Ga2SbAs in I-42d, (116) slab | r²SCAN | surface formation energy: 0.7 J/m²
Al2SiTe in I-42d, (102) slab | r²SCAN | surface formation energy: 0.8 J/m²
Nb2MoO6 in P2/c | r2SCAN+U | bulk modulus B_0: 187 GPa
BaYCuTe3 in Cmcm | HSE | calculated minimum direct band gap: 1.52 eV | calculated band gap with SOC: 0.91 eV
cubic spinel CdIn2O4 | r2SCAN+rVV10 | G-modulus: 46 GPa | elastic modulus (E): 126 GPa
ZnSnAsP in I212121 | HSE | ΔE_f: -0.3 eV per atom
Bi2SeS2 in Pnma, start: HSE06 | G₀W₀@HSE06 with spin-orbit coupling | energy margin of the topological classification (G0W0): 1.32 eV | E_inv (G0W0, negative for inverted bands): 1.32 eV
SrLa2Te4 in I-42d, (100) surface | r²SCAN | surface formation energy: 0.5 J/m²
HfZr5N6 in C2/m | r²SCAN | G-modulus: 160 GPa | elastic modulus (E): 400 GPa
ZnMnS2 in P3m1 | r²SCAN | ΔE_f: -1.0 eV per atom
SrCaYRuO6 in P21 | r²SCAN | bulk modulus B_0: 150 GPa
MgCu4Sn in F-43m | r²SCAN | volumetric mass density: 7.73 g/cm³ | decomposition energy (negative if stable): -23 meV/atom | E_coh: 3.54 eV per atom | DOS at E_F: 0.14 per eV per atom
VPt4 in I4/m, (110) slab | r²SCAN | surface formation energy: 2.2 J/m²
KBi5S8 in C2/m, (20-1) slab | r²SCAN | surface formation energy: 0.1 J/m²
ThHg2Sn in I4/mmm, (112) slab | r²SCAN | surface formation energy: 0.7 J/m²
Ca2FeN2 in C2/m | r²SCAN | magnetic moment per atom: 0.0 μB/atom
Tl2Cr3Te6 in C2/m | r2SCAN+rVV10 (remark: the magnetic order is undecided) | maximum local moment m_max: 3.13 μ_B | μ_0M: 0.30 T | spin polarization ratio at the Fermi energy (absolute value): 12 % | energy gain of the FM state over the most stable alternative spin configuration: -1 meV per magnetic atom
C16H10N2 in P21/c | G0W0 with the Bethe-Salpeter equation (from r2SCAN) (remark: estimated for the indirect exciton, with the direct one at 1.97 eV) | calculated E_g^opt (G0W0+BSE): 1.85 eV
L12 TiCo3 in Pm-3m | r²SCAN | G-modulus: 63 GPa | elastic modulus (E): 172 GPa
SrBiFeTiO6 in Pc | r2SCAN+U | atomic volume: 12 Å³ per atom
Cd2Ge2Sb3N in C2, (110) slab | GGA-PBEsol | surface formation energy: 0.4 J/m²
layered perovskite K2SrTa2O7 | r²SCAN | atomic volume: 14 Å³ per atom; vs experiment: volume = 14.42 Å³/atom (diffraction)
Y2BeO4 in Pnma | HSE | atomic volume: 13 Å³ per atom; vs experiment: volume = 12.98 Å³/atom (diffraction)
B82-Zr2Al in P63/mmc | the RPA on the bulk modulus (on r2SCAN's orbitals) | bulk modulus in the random-phase approximation: 107 GPa